Simulation summary

Crystal, Space group, System, Functional, Result, lab value
H2O2V, "P-3m1, No. 164", -, r2SCAN+U+rVV10, energy of formation -1.5 eV/atom, -
Rb2CuAlP2, P42/m, -, HSE06, energy of formation -0.5 eV/atom, -
Lu6RuTe2, "P-62m, No. 189", -, PBE, density 10.25 g/cm³; energy above competing phases -11 meV/atom; cohesive energy 4.75 eV/atom; states at Fermi level 0.78 per eV per atom, -
AlB8Lu, "Cmmm, No. 65", -, PBE, energy of formation -0.1 eV/atom, -
KF·2H2O, "Pmc21, No. 26", -, PBE, volume 12 Å³/atom, -
Cu6Te7Tl2, "Immm, No. 71", -, r2SCAN, volume 26 Å³/atom, -
Hg3AsSe4Br, P63mc, -, r2SCAN+D4, density 7.10 g/cm³; energy above competing phases -6 meV/atom, -
Ag2GeMnS4, "I-4, No. 82", -, r2SCAN, density 4.43 g/cm³; energy above competing phases -8 meV/atom; cohesive energy 3.60 eV/atom, -
B4Cu3S8, "P-4, No. 81", -, PBE, volume 15 Å³/atom, -
AsAu2Cs, "I41/amd, No. 141", -, r2SCAN, computed band gap 1.3 eV, -
KLaO2, "R-3m, No. 166", -, G0W0 with the Bethe-Salpeter equation (from r2SCAN), computed optical gap by G0W0 and the Bethe-Salpeter equation 5.18 eV; energy of the lowest direct exciton by G0W0 and the Bethe-Salpeter equation 5.18 eV; computed binding energy of the exciton that the optical gap counts 0.67 eV, -
LiMnAs, P4/nmm, transition: Néel, "r2SCAN fit to orders, mean field", mean-field Néel temperature by the fit to orders 1319 K, -
BiTeI, Pnma, -, r2SCAN+D4, volume 38 Å³/atom, -
AsGa4P4Tl, "I-4, No. 82", -, HSE06, computed least direct gap 1.82 eV, -
scheelite-type lutetium arsenate, -, -, "an optimally tuned hybrid (PBE-based, with a spin-orbit correction)", "computed excess of the least direct gap over the band gap, by the optimally tuned hybrid 0.00 eV", -
AgRb2Se4V, "Fddd, No. 70", -, r2SCAN+rVV10, volume 30 Å³/atom, volume 30.71 Å³/atom (diffraction)
BrCu2Hg2ISe2, "P21, No. 4", -, HSE06+D3, computed least direct gap 1.75 eV; density 7.18 g/cm³; energy above competing phases 20 meV/atom, -
FFe3O4, "Cc, No. 9", -, r2SCAN, volume 10 Å³/atom, -
cadmium thiogallate (CdGa2S4), -, -, HSE06, computed least direct gap 3.30 eV, "smallest direct gap 3.25 eV (thiogallate, 300 K, forbidden transition, optical)"
Au4Cs4Hg, "P-3m1, No. 164", -, PBE, energy of formation -0.3 eV/atom, -
pyrite-type magnesium ditelluride, -, "gap: HSE06, wavelength: 500, thickness: 500", "an independent-particle absorption spectrum (r2SCAN, shifted to HSE06's gap)", computed height of the onset of absorption above the band gap 0.48 eV; refractive index at 500 nm 4.15; birefringence at 500 nm 0.000, -
BaO5Sr4, "I4/mmm, No. 139", -, HSE06, computed least direct gap 3.65 eV, -
murdochite-type MnNi6O8, "Fm-3m, No. 225", -, derived from the filling of voids (a learned potential's choice of filling), capacity on filling it with Li 49 mAh/g, -
BaCs2O6Os, "Fm-3m, No. 225", -, HSE06, computed band gap 2.3 eV, -
F6IrV, "Fm-3m, No. 225", -, r2SCAN, energy of formation -2.3 eV/atom, -
Ac5SbSe4, "R-3m, No. 166", -, r2SCAN+rVV10, volume 33 Å³/atom, -
KBaYWO6, F-43m, -, r2SCAN, density 6.25 g/cm³; energy above competing phases -16 meV/atom; cohesive energy 6.20 eV/atom, -
As2BaO6, "P-31m, No. 162", -, r2SCAN+rVV10, shear modulus 60 GPa; Young's modulus 155 GPa, -
CdB2O4 (cadmium metaborate), "C2/c, No. 15", -, HSE06, energy of formation -2.1 eV/atom, -
AuPb2, "Pnma, No. 62", -, r2SCAN, computed band gap 0.0 eV, "AuPb2 (I4/mcm): band gap 0 eV (a metal, no gap)"
CuS (copper(II) sulfide), "P4/nmm, No. 129", -, r2SCAN+rVV10, net moment 0.0 μB/atom, -
BaSrTe2, R-3m, -, PBE, energy of formation -1.8 eV/atom, -